Within r2SCAN+D4, Bi2Sb2S3 in R-3m is found to have a calculated occupied-unoccupied gap of 0.000 eV.

VGa3 in I4/mmm was studied in DFT-r2SCAN, where its lattice parameter along the a axis equals 3.698 Å, its c lattice constant equals 8.411 Å, its crystallographic density D_x equals 7.508 g/cc, its mean distance to the closest neighbouring atom equals 2.615 Å and its smallest interatomic separation equals 2.615 Å.

Vanadium at the Ti position in TiNb2Cu in P4mm, no. 99 (on 1 of 8 sublattice sites) was studied in DFT-PBEsol, where its ΔE_sub equals 0.4 eV.

Within DFT-HSE06, the point defect V_N^× (site 2 of 3) in Ca2MnWN4 in Pmn21, no. 31 (32-site supercell) is found to have a calculated maximum gap around the Fermi energy of 1.308 eV, a calculated occupied-unoccupied gap of 0.675 eV, a total spin moment per cell of 1 μ_B and a maximum local spin moment of 4.179 μ_B.

HfAuAl in P-62m, no. 189 was studied in MACE-MPA-0 (machine-learned potential), where its C44 equals 71.63 GPa, its Poisson's ratio (Voigt–Reuss–Hill average) equals 0.346, its speed of sound (longitudinal, polycrystalline) equals 4.264 km s⁻¹, its transverse sound velocity v_t of the polycrystalline aggregate equals 2.067 km s⁻¹ and its θ_D from the mean sound velocity equals 262.6 K.

Within DFT-r2SCAN, the point defect Ir_Ga^× (12-fold site) in ZrIrGa5 in P4/mmm, no. 123 (28-site supercell) is found to have a mean outward NN displacement Δr around the defect of -0.062 Å and a maximum displacement of a host atom from its unrelaxed position of 0.179 Å.

Within DFT-r2SCAN, the (100) face of Ni3Cu in Imm2, no. 44 (film thickness 7.4 Å) is found to have a DOS within ~0.2 eV of E_F of 0.895 states/eV per atom, a spin polarization P close to the Fermi level of -73.17 % and a maximum local spin moment of 0.838 μ_B.

Within HSE12, CdZn2S2Se in R3m, no. 160 is found to have a calculated maximum gap around the Fermi energy of 2.068 eV and a calculated occupied-unoccupied gap of 2.068 eV.

Within DFT-r2SCAN, the (100) surface of Ba2Cu2Cd2S5 in C2/m (19.9 Å film) is found to have an EA of 2.3 eV.

Within DFT-PBEsol, InGaB2As2P2 in P1, no. 1 is found to have an average volume per atom of 18 Å3/atom.

Within PET-MAD-S 1.6+D3(BJ) (machine-learned potential), the (100) surface of Li2ZrO3 in Cmmm (6.3 Å film) is found to have a surface energy of 1.4 J/m².

The (110) face of In2SbSe in P4/mmm, no. 123 (film thickness 11.9 Å) was studied in r2SCAN+D4+SOC, where its E_vac − E_F equals 4.4 eV.

Within DFT-r2SCAN, CrFeRh4Ga2 in P4/mmm, no. 123 is found to have a lattice parameter along the a axis of 4.258 Å and a c lattice constant of 5.959 Å.

Within PET-OMat-S (machine-learned potential), Mn2Pt6Ni in Fmmm, no. 69 (remark: not the ground state) is found to have a K_0 of 160 GPa.

AgNO3 in P21212, no. 18 was studied in DFT-r2SCAN, where its average volume per atom equals 13 Å3/atom. Measurements on AgNO3 (Pbca) find a volume of 12.97 Å³/atom (diffraction).

Within DFT-r2SCAN, TlHgCl3 in Pnma, no. 62 is found to have a calculated maximum gap around the Fermi energy of 3.061 eV and a calculated occupied-unoccupied gap of 3.061 eV. Measurements on TlHgCl3 (Pnma) find a band gap of 2.74 eV (single crystal, 292 K, optical absorption edge).

The point defect Ru_Ti in orthorhombic LaTiO3 (on 1 of 8 sublattice sites) was studied in DFT-PBEsol (remark: doubtful: two programs disagree under PBEsol), where its DOS within ~0.4 eV of E_F equals 0.450 states/eV per atom, its total spin moment per cell equals 2.508 μ_B and its maximum local spin moment equals 0.289 μ_B.

The (101) face of WNi4 in I4/m, no. 87 (film thickness 9.0 Å) was studied in DFT-PBEsol, where its E_vac − E_F equals 4.9 eV.

Within DFT-r2SCAN, the (110) face of Mg8Bi in I4/mmm, no. 139 (film thickness 13.7 Å) is found to have a DOS within ~0.2 eV of E_F of 0.465 states/eV per atom.

The point defect Au_Al in Heusler NbRu2Al (on 1 of 8 sublattice sites) was studied in MACE-MPA-0 (machine-learned potential), where its ΔE_sub equals 2.7 eV.

The point defect As_Ge (5-fold site) in Y2CoNi4Ge3 in P-4m2, no. 115 (on 1 of 9 sublattice sites) was studied in DFT-r2SCAN (remark: doubtful), where its total spin moment per cell equals 7.97 μ_B.

The (110) surface of Y2ZrSb3 in I4/mmm (12.0 Å film) was studied in DFT (LDA), where its E_vac − E_F equals 3.9 eV.

Sc4S3 in Cmmm was studied in DFT (LDA), where its DOS within ~0.4 eV of E_F equals 0.557 states/eV per atom.

Within DFT-r2SCAN, BeCu2SnS4 in C2, no. 5 is found to have an onset of the high-absorption region (α ≥ 10/μm) of 1.682 eV, a reflectivity at 589 nm of 25.81 %, a refractive index n (λ = 589 nm) of 2.626, an Im(ñ) at 589 nm of 1.006, a refractive index n (λ = 193 nm) of 2.404 and an Im(ñ) at 193 nm of 1.220.